DFT results

With r2SCAN+rVV10 shifted to the HSE06 gap, we obtain for monoclinic SrGa2NpBr8 (space group P2/m) a refractive index at 589 nm (at 43° from a) of 1.90, a refractive index at 589 nm (at 41° from c) of 1.96 and a refractive index at 589 nm (along b) of 1.96.

Calculations on cubic CaMg13 (space group Fm-3c) with DFT-r2SCAN yield a volume of 25.3 Å³ per atom.

Calculations on SrCaMgSbAs (space group Cmc21) with r2SCAN+rVV10 yield a quadrupole coupling size (As) of 42.0 MHz and a highest NQR line (As) of 21.6 MHz.

Calculations on Bi2Al4O9 (space group Pbam) with DFT-r2SCAN yield a gap slope with pressure of -28.0 meV/GPa, a computed gap slope with log volume of 3.42 eV, a computed least direct gap slope with log volume of 3.42 eV and a hydrostatic bulk modulus of 122 GPa. Measurements on it find a bulk modulus of 122 GPa (synchrotron powder XRD in diamond anvil cell).